Sc₂RuAlO₆ [C2/m] (at 12 GPa) was studied in GGA-PBEsol, where its a equals 5.621 Å, its b equals 4.982 Å, its c equals 7.361 Å, its ρ equals 5.070 g cm⁻³, its average nearest-neighbor distance equals 1.877 Å and its d_avg (Sc site to first-shell neighbours) equals 2.052 Å.
Within PBE+D3(BJ), B-Nb2O5 [C2/c] is found to have an a of 12.82 Å, a b of 4.894 Å, a c of 5.577 Å, a ρ of 5.214 g cm⁻³, an average nearest-neighbor distance of 1.863 Å and a β (conventional cell) of 104.6 degrees. When it is measured, a = 12.73 Å (crystal structure determination, on the paper's own axes) and the density is 5.29 g/cm³ (B, X-ray).
Within GGA-PBEsol, 4H-SiC (+4.5% biaxial strain in the (0001) plane) is found to have an a of 3.218 Å, a c of 9.996 Å, a ρ of 2.970 g cm⁻³, an average nearest-neighbor distance of 1.900 Å, a shortest Si–X distance (X in the first shell) of 1.896 Å and a largest Si–ligand distance in the first coordination shell of 1.954 Å. In the lab, unstrained SiC (4H, P63mc) shows a = 3.073, c = 10.053 Å (300 K, X-ray diffraction) and a density of 3.2 g/cm³.
InGa₂N₃ [P3m1] was studied in GGA-PBEsol, where its a equals 3.293 Å, its c equals 16.23 Å, its ρ equals 6.458 g cm⁻³, its average nearest-neighbor distance equals 1.982 Å, its shortest In–X distance (X in the first shell) equals 2.085 Å and its largest In–ligand distance in the first coordination shell equals 2.173 Å.
ordered Mg₀.₅Cd₀.₅S [R3m] was studied in GGA-PBE, where its a equals 4.112 Å, its c equals 20.10 Å, its ρ equals 3.399 g cm⁻³ and its average nearest-neighbor distance equals 2.490 Å.
Within GGA-PBEsol, Mn₃CuAs₂ [P4mm] (+3.6% uniaxial strain along [110]) is found to have an a of 3.710 Å, a c of 5.893 Å, a ρ of 7.750 g cm⁻³, an average nearest-neighbor distance of 2.411 Å, a shortest As–X distance (X in the first shell) of 2.398 Å and a largest As–ligand distance in the first coordination shell of 2.710 Å.
calcite-type VBO₃ (-1.2% biaxial strain in the (0001) plane) was studied in GGA-PBEsol, where its a equals 4.542 Å, its c equals 14.60 Å, its ρ equals 4.193 g cm⁻³, its average nearest-neighbor distance equals 1.503 Å, its shortest O–X distance (X in the first shell) equals 1.380 Å and its largest O–ligand distance in the first coordination shell equals 1.380 Å. When unstrained VBO3 (R-3c) is measured, a = 4.573, c = 14.32 Å (diffraction).
Within r2SCAN+D3(BJ), BiSbSeTe₂ [Cm] (-1.6% uniaxial strain along [100]) is found to have an a of 20.34 Å, a b of 4.266 Å, a c of 7.394 Å, a ρ of 6.945 g cm⁻³, an average nearest-neighbor distance of 2.925 Å and a shortest Se–X distance (X in the first shell) of 2.715 Å.